Simulation summary

[DFT-LDA] monoclinic TaNbCSe₂ in C2/m (remark: doubtful: it includes the strain energy of another functional's geometry): formation energy = -0.83 eV/atom
[PBEsol+SOC] TiTaAl2 in P2/m: density of states within about 0.2 eV of the Fermi level = 0.895 states/eV per atom, mean Fermi velocity = 2.683 10⁵ m/s
[AM05] hexagonal intermetallic BaHgSn in P6̄m2: density of states within about 0.2 eV of the Fermi level = 0.436 states/eV per atom, mean Fermi velocity = 2.907 10⁵ m/s
[HSE06 hybrid DFT] Sr2GaBiO6 in C2/m: mean electron effective mass = 0.36 m_e
[AM05] monoclinic intermetallic AgPbBi in C2/m: computed band gap = 0.00 eV
[GGA-PBEsol] orthorhombic intermetallic ZrRuAl₂ in Cmcm: formation energy = -0.51 eV/atom
[GGA-PBEsol] hexagonal CsScS₂ (cesium scandium sulfide) in P6₃/mmc, at 3 GPa: static dielectric constant = 13.9
[r2SCAN meta-GGA] tetragonal CsKCa₂As₂ (cesium potassium calcium arsenide) in P4mm: hole mass (harmonic mean over directions) = 0.865 m_e
[DFT-LDA] rhombohedral Pb₂SnCl₆ (lead tin chloride) in R3̄m, on the lattice of Pb2SnBr6 (remark: doubtful: a control may not isolate what it is meant to, or may not be quite as described; without LO-TO splitting): highest zone-center phonon frequency = 203 cm-1
[GGA-PBEsol] La2PdCuGe2 in P-6m2, at 6 GPa (remark: without LO-TO splitting): highest zone-center phonon frequency = 251 cm-1
[r2SCAN meta-GGA] Hf2CrPd in Fm-3m: formation energy = -0.14 eV/atom
[HSE06+BSE] trigonal LiTlZrF₆ (lithium thallium zirconium fluoride) in P312, -1.5% biaxial strain in the (0001) plane: binding energy of the lowest direct exciton = 1.940 eV, energy of the lowest bright exciton = 4.952 eV, refractive index at 589 nm with excitons = 1.705
[DFT-LDA] tetragonal PbHg₃S₄ (lead mercury sulfide) in I4̄2m (remark: doubtful: it includes the strain energy of another functional's geometry): formation energy = -0.23 eV/atom
[HSE06+BSE] trigonal MgCa₂F₆ (magnesium calcium fluoride) in P3̄1m, +3% uniaxial strain along [0001], other dimensions held: binding energy of the lowest direct exciton = 1.562 eV, energy of the lowest bright exciton = 7.421 eV, refractive index at 589 nm with excitons = 1.505
[GGA-PBEsol] tetragonal K₂NaLiS₂ (potassium sodium lithium sulfide) in P4̄m2: elastic constant C33 = 43.88 GPa, elastic constant C44 = 13.68 GPa, Poisson's ratio (Hill average) = 0.275, longitudinal speed of sound in a polycrystal = 4.863 km/s, transverse speed of sound in a polycrystal = 2.710 km/s, elastic Debye temperature = 314.7 K
[GGA-PBEsol] trigonal intermetallic Fe₂CoIr₆ in P3̄1m, +3% biaxial strain in the (0001) plane: volume = 13.7 Å³/atom
[GGA-PBEsol] tetragonal intermetallic SrNiZnAl₂ in I4mm (remark: without LO-TO splitting): highest zone-center phonon frequency = 296 cm-1
[r2SCAN meta-GGA] tetragonal Pb₂GeS₂Se in I4/mmm: computed band gap = 0.64 eV
[HSE06 hybrid DFT] rhombohedral Li₃LuBr₆ (lithium lutetium bromide) in R3: computed smallest direct gap = 5.978 eV
[GGA-PBEsol] tetragonal intermetallic Ca₄Mg in I4/m: density of states within about 0.2 eV of the Fermi level = 1.202 states/eV per atom, shear modulus (Hill average) = 7.52 GPa, Young's modulus (Hill average) = 20.10 GPa, elastic constant C11 = 31.29 GPa, elastic constant C12 = 12.87 GPa, elastic constant C13 = 16.30 GPa
[GGA-PBEsol] tetragonal intermetallic W₅TiAl₂ in P4̄m2: bulk modulus = 241 GPa
[HSE03+SOC] tetragonal ordered Rb₂S₀.₅Se₀.₅ in P4/mmm, +1% biaxial strain in the (001) plane, other dimensions held: computed smallest direct gap = 2.468 eV, energy relative to the unstrained cell = 0.952 meV/atom, mean in-plane stress, positive in tension = 0.360 GPa
[DFT-LDA] rhombohedral TlVF₆ (thallium vanadium fluoride) in R3̄m: bulk modulus = 37 GPa
[r2SCAN meta-GGA] monoclinic Rb₄TeSeS₄ in Cm: lowest optical phonon at the zone centre (negative if imaginary) = 44.98 cm⁻¹
[TM] tetragonal intermetallic W₃Al₄ in I4/mmm: volume = 15.2 Å³/atom
[TM] HfO2 in P42/nmc: volume = 11.0 Å³/atom; vs measured: HfO2 (P21/c): volume 11.53 Å³/atom (diffraction)
[r2SCAN meta-GGA] cubic Sr₂NF in Fd3̄m: static dielectric constant = 20.9
[B1WC] tetragonal Ga₄CN₂O in I4̄2m: computed band gap = 2.65 eV
[GGA-PBEsol] CsRbCd2P2 in P4mm, -1.6% biaxial strain in the (001) plane (remark: without LO-TO splitting): highest zone-center phonon frequency = 256 cm-1
[HSE06 hybrid DFT] orthorhombic Ga₂Al₂N₃As in Pmm2 (remark: doubtful: it includes the strain energy of another functional's geometry): formation energy = -0.67 eV/atom
[DFT-LDA] zinc-blende GaSb in F4̄3m, -1.2% biaxial strain in the (111) plane: volume = 27.6 Å³/atom
[r2SCAN meta-GGA] L12 Au₃Cu, -3% uniaxial strain along [111] (remark: without LO-TO splitting): highest zone-center phonon frequency = 165 cm-1